Na3RuH7 (P42/mnm): theory against experiment

Volume: lab: 11.13 Å³/atom (diffraction) | calculated: DFT-HSE06 10.79 Å³/atom; DFT-r2SCAN 10.7 Å³/atom